- Sn3PO4F3 (R3), (0001) plane strained biaxially by +0.5%: LDA average volume per atom 16 Å³ per atom; vs experiment: unstrained Sn3PO4F3 (R3): volume 17.34 Å³/atom (diffraction)
- alpha-Y: PBE average volume per atom 33 Å³ per atom; vs experiment: volume 33.79 Å³/atom (diffraction)
- WMo3Ir2Pt2 (Pmm2): PBE average volume per atom 15 Å³ per atom
- Mg2CuO3 (Immm), +0.8% uniaxial strain along [010]: PBE average volume per atom 10 Å³ per atom
- GaIn2N3 (Cmcm): PBEsol average volume per atom 13 Å³ per atom
- NiCu9Al2 (P-3m1), at 2.5 GPa: EAM (force field) average volume per atom 13 Å³ per atom
- MnSe (Fm-3m): PBEsol (remark: not the ground state) average volume per atom 18 Å³ per atom; vs experiment: volume 20.66 Å³/atom (diffraction)
- EuCdSTe (R3m): PET-OMat-S (machine-learned potential) average volume per atom 28 Å³ per atom
- Na2CO3 (C2/m), -2.4% biaxial strain in the (001) plane: MACE-MPA-0 (machine-learned potential) average volume per atom 12 Å³ per atom; vs experiment: unstrained Na2CO3 (C2/m): volume 11.39 Å³/atom (110 K, diffraction)
- GaAlNSb (P3m1): PBE average volume per atom 18 Å³ per atom
- W3GeSi5 (Cm), -1.5% uniaxial deformation along [010]: r2SCAN average volume per atom 14 Å³ per atom
- K2PbF4 (I4/mmm): PBEsol average volume per atom 22 Å³ per atom
- AsGa2AlN4 (P-4m2), 9 GPa: PET-OMat-S (machine-learned potential) average volume per atom 12 Å³ per atom
- SnGe2O6 (C222): r2SCAN+rVV10 average volume per atom 18 Å³ per atom
- SnSi7 (P2_1/m), +0.8% uniaxial deformation along [001]: GFN1-xTB (tight binding) average volume per atom 23 Å³ per atom
- Hg3Al (I4/mmm): SevenNet-l3i5 (machine-learned potential) (remark: doubtful: it relaxed to a cell whose proportions differ from the given one's by over 8%) average volume per atom 24 Å³ per atom
- NbVN2 (Pmm2): PBE average volume per atom 10 Å³ per atom
- SnSiO4 (P21), +3% biaxial strain in the (001) plane: PBEsol average volume per atom 19 Å³ per atom
- ScSbTe3 (Cm), 1 GPa: PBE+D3(BJ) average volume per atom 28 Å³ per atom
- Sc2GaN3 (P-3m1), (0001) plane strained biaxially by -1.2%: r2SCAN average volume per atom 10 Å³ per atom
- Cd5ZnTe6 (C2/m): MACE-MPA-0 (machine-learned potential) average volume per atom 30 Å³ per atom
- CaRuO2S (P4/mmm): PBE average volume per atom 15 Å³ per atom
- Li2PdAg (Fm-3m): PET-MAD-S 1.6 (machine-learned potential) average volume per atom 14 Å³ per atom
- NaCl-type AgCl: PBE average volume per atom 22 Å³ per atom; vs experiment: volume 21.33 Å³/atom (diffraction)
- CoS (P63/mmc), at 7.5 GPa: PBEsol average volume per atom 12 Å³ per atom; vs experiment: CoS (P63/mmc) at ambient pressure: volume 12.66 Å³/atom (diffraction)
- HfTa2N3 (P2/m): PBE average volume per atom 11 Å³ per atom
- Ge9Si (I-4m2), (001) plane strained biaxially by +1.2%: Tersoff (force field) average volume per atom 23 Å³ per atom
- K4OI2 (I4/mmm), (100) plane strained biaxially by +2%: PET-OMat-S+D3(BJ) (machine-learned potential) average volume per atom 35 Å³ per atom
- 3C-SiC, (111) plane strained biaxially by -1%: PBE average volume per atom 10 Å³ per atom; vs experiment: unstrained SiC (F-43m): volume 10.35 Å³/atom (diffraction)
- BaCaVO4 (I4mm): PBE average volume per atom 14 Å³ per atom
- MgZn4O5 (R3m), (10-10) plane strained biaxially by +2%: rigid-ion Morse (force field) average volume per atom 12 Å³ per atom
- Li2La2Cr3O10 (Immm): PBE+U average volume per atom 11 Å³ per atom